Simulation summary

Fe2PtNi (Pmmm) by EAM (force field) => G_Hill 42.87 GPa, VRH Young's modulus 118.5 GPa, ν (Hill average) 0.382, longitudinal wave speed cL in a polycrystal 4.179 km s⁻¹, polycrystalline shear wave velocity 1.828 km s⁻¹, elastic Debye temperature θD 269.7 K
SrAg4CdO4 (C2) by MACE-MPA-0 (machine-learned potential) => G_Hill 7.81 GPa, VRH Young's modulus 21.70 GPa, ν (Hill average) 0.390, longitudinal wave speed cL in a polycrystal 2.682 km s⁻¹, polycrystalline shear wave velocity 1.139 km s⁻¹, elastic Debye temperature θD 143.2 K
HfSn3Se8 (R-3m) by MACE-MPA-0 (machine-learned potential) => G_Hill 16.40 GPa, VRH Young's modulus 41.26 GPa, C11 54.18 GPa, C12 18.42 GPa, C13 13.64 GPa, C33 55.90 GPa
HfZr2Nb2N5 (I4mm) by SevenNet-l3i5 (machine-learned potential) => G_Hill 101.5 GPa, VRH Young's modulus 270.3 GPa, C11 407.1 GPa, C12 255.6 GPa, C13 159.2 GPa, C33 443.1 GPa
Hf3ZrO8 (C222) by PET-OMat-S (machine-learned potential) => G_Hill 51.82 GPa, VRH Young's modulus 142.0 GPa, ν (Hill average) 0.370, longitudinal wave speed cL in a polycrystal 5.862 km s⁻¹, polycrystalline shear wave velocity 2.659 km s⁻¹, elastic Debye temperature θD 368.2 K
KAl2Ga (F-43m) by DFT (PBEsol) => G_Hill 4.86 GPa, VRH Young's modulus 13.99 GPa, C11 56.76 GPa, C12 29.63 GPa, C44 2.03 GPa, longitudinal wave speed cL in a polycrystal 3.777 km s⁻¹
MgZnGe4O10 (Amm2) by DFT (PBE) => G_Hill 66.83 GPa, VRH Young's modulus 176.4 GPa, ν (Hill average) 0.320, longitudinal wave speed cL in a polycrystal 7.064 km s⁻¹, polycrystalline shear wave velocity 3.638 km s⁻¹
InGa3Al2N6 (P3m1) by PET-OMAD-S (machine-learned potential) => G_Hill 90.03 GPa, VRH Young's modulus 230.2 GPa, C11 312.5 GPa, C12 109.8 GPa, C13 86.39 GPa, C33 368.4 GPa
ZnO (F-43m) by DFT (PBEsol) => G_Hill 39.53 GPa, VRH Young's modulus 108.7 GPa, C11 170.9 GPa, C12 132.8 GPa, C44 64.16 GPa [experiment: ZnO (P63mc): Young's modulus 120 GPa (303 K); ZnO (zincite, P63mc): shear modulus 44.2 GPa (polycrystal, 298 K, 99% dense, ultrasonic interferometry)]
Ba3ZrSn2O9 (Cmmm) by rigid-ion Morse (force field) => G_Hill 95.96 GPa, VRH Young's modulus 240.4 GPa, ν (Hill average) 0.253, longitudinal wave speed cL in a polycrystal 6.504 km s⁻¹, polycrystalline shear wave velocity 3.742 km s⁻¹, elastic Debye temperature θD 509.8 K
ordered AlP0.5As0.5 (R3m) by GFN1-xTB (tight binding) => G_Hill 33.57 GPa, VRH Young's modulus 86.59 GPa, C11 122.1 GPa, C12 47.34 GPa, C13 37.94 GPa, C33 127.5 GPa
Zn2Al5 (C2/m) by MACE-MPA-0 (machine-learned potential) => G_Hill 19.06 GPa, VRH Young's modulus 52.71 GPa, ν (Hill average) 0.382, longitudinal wave speed cL in a polycrystal 5.077 km s⁻¹, polycrystalline shear wave velocity 2.216 km s⁻¹, elastic Debye temperature θD 294.2 K
Co2CuAl3 (C2/m) by PET-OMat-S (machine-learned potential) => G_Hill 61.49 GPa, VRH Young's modulus 159.7 GPa
Cd6S5Se (P-3m1) by PET-OMAD-S (machine-learned potential) => G_Hill 34.48 GPa, VRH Young's modulus 89.83 GPa, C11 120.1 GPa, C12 51.82 GPa, C13 55.56 GPa, C33 115.9 GPa
HfCo6Ge3Si3 (P-6m2) by MACE-MPA-0 (machine-learned potential) => G_Hill 103.1 GPa, VRH Young's modulus 263.7 GPa, C11 323.6 GPa, C12 121.8 GPa, C13 118.4 GPa, C33 441.6 GPa
PdPtNi2 (R-3m) by PET-OMat-S (machine-learned potential) => G_Hill 81.78 GPa, VRH Young's modulus 215.5 GPa, C11 320.3 GPa, C12 146.2 GPa, C13 124.6 GPa, C33 341.9 GPa
tsumoite (bismuth monotelluride), same cell size and shape as SbTe by rVV10 => G_Hill 25.65 GPa, VRH Young's modulus 65.91 GPa, C11 87.32 GPa, C12 27.60 GPa, C13 40.35 GPa, C33 68.32 GPa
ZrSiTe (zirconium silicon telluride) (P4/nmm) by MACE-MPA-0 (machine-learned potential) => G_Hill 18.87 GPa, VRH Young's modulus 48.83 GPa, C11 141.9 GPa, C12 37.78 GPa, C13 12.23 GPa, C33 34.62 GPa
hexagonal diamond elemental silicon (P63/mmc) by PET-OMat-S (machine-learned potential) => G_Hill 63.35 GPa, VRH Young's modulus 154.5 GPa, C11 185.1 GPa, C12 55.76 GPa, C13 36.90 GPa, C33 198.0 GPa [experiment: Si (Fd-3m): shear modulus 66.5 GPa, Young's modulus 161 GPa (polycrystal, approximate value)]
Ge2CO2 (I-4m2) by MACE-MPA-0+D3(BJ) (machine-learned potential) => G_Hill 58.40 GPa, VRH Young's modulus 146.5 GPa, C11 287.0 GPa, C12 33.17 GPa, C13 60.38 GPa, C33 101.3 GPa
B2 AlRu (Pm-3m) by PET-MAD-S 1.6 (machine-learned potential) => G_Hill 107.9 GPa, VRH Young's modulus 274.4 GPa, C11 316.9 GPa, C12 141.8 GPa, C44 124.0 GPa [experiment: shear modulus 106 GPa (polycrystal, experimental column of Table 8), Young's modulus 271 GPa (polycrystal, experimental column of Table 8)]
CaCuOS (Cmcm) by MACE-MPA-0 (machine-learned potential) (remark: doubtful: it relaxed to a cell whose proportions differ from the given one's by over 8%) => G_Hill 26.33 GPa, VRH Young's modulus 71.36 GPa, ν (Hill average) 0.355, longitudinal wave speed cL in a polycrystal 5.402 km s⁻¹, polycrystalline shear wave velocity 2.560 km s⁻¹, elastic Debye temperature θD 342.6 K
CdS (cadmium(II) sulfide) (P63mc), same cell size and shape as CdSe by DFT (PBE) => G_Hill 18.06 GPa, VRH Young's modulus 44.34 GPa, C11 53.02 GPa, C12 16.88 GPa, C13 12.03 GPa [experiment: unstrained CdS (P63mc): shear modulus 15 GPa, Young's modulus 45 GPa, C11 85.6 GPa, C12 50.4 GPa (single crystal, 298 K); unstrained CdS (hexagonal, P63mc): C13 47.5 GPa (single crystal, 298 K)]
α-gallium mononitride by DFT (PBE) => G_Hill 104.4 GPa, VRH Young's modulus 260.1 GPa, C11 323.3 GPa, C12 111.5 GPa, C13 77.79 GPa [experiment: shear modulus 123 GPa (isotropic average of measured elastic constants), Young's modulus 290 GPa, C11 390 GPa (wurtzite, single crystal, bulk), C12 145 GPa (wurtzite, single crystal, bulk), C13 110 GPa (wurtzite, 298 K)]
BiSbSe2Te (R3m) by PET-MAD-S 1.6+D3(BJ) (machine-learned potential) => G_Hill 18.49 GPa, VRH Young's modulus 47.17 GPa, C11 70.28 GPa, C12 23.58 GPa, C13 23.31 GPa, C33 43.03 GPa
ZrSe2 (zirconium(IV) selenide) (P-3m1) by PBE+D3(BJ) => G_Hill 26.54 GPa, VRH Young's modulus 63.74 GPa, C11 110.4 GPa, C12 21.82 GPa, C13 8.81 GPa, C33 48.61 GPa
SbGaAlN3 (Cc) by SevenNet-0+D3(BJ) (machine-learned potential) => G_Hill 59.25 GPa, VRH Young's modulus 153.8 GPa, ν (Hill average) 0.298, longitudinal wave speed cL in a polycrystal 6.079 km s⁻¹, polycrystalline shear wave velocity 3.259 km s⁻¹, elastic Debye temperature θD 461.7 K
ZrPtSi (F-43m), same cell size and shape as TiPtSi by optB88-vdW => G_Hill 73.54 GPa, VRH Young's modulus 201.2 GPa, C11 333.0 GPa, C12 214.8 GPa, C44 85.17 GPa
Ni4Al2BiSb (Pm) by PET-OMat-S (machine-learned potential) => G_Hill 39.99 GPa, VRH Young's modulus 107.5 GPa
Sr3ZrTi2O9 (P4/mmm) by rigid-ion Morse (force field) => G_Hill 101.4 GPa, VRH Young's modulus 254.4 GPa, C11 313.6 GPa, C12 96.35 GPa, C13 105.4 GPa, C33 312.5 GPa
ZnI2 (zinc(II) iodide) (P42/nmc) by rVV10 => G_Hill 8.85 GPa, VRH Young's modulus 22.95 GPa, C11 47.17 GPa, C12 4.35 GPa, C13 12.43 GPa
4H-germanium (P63/mmc), relaxed from P63/mmc by DFT (PBE) (remark: doubtful) => G_Hill 40.20 GPa, VRH Young's modulus 98.27 GPa, C11 114.3 GPa, C12 25.16 GPa, C13 31.84 GPa, C33 125.7 GPa [experiment: Ge (Fd-3m): shear modulus 56.4 GPa (treated as isotropic solid), Young's modulus 130 GPa]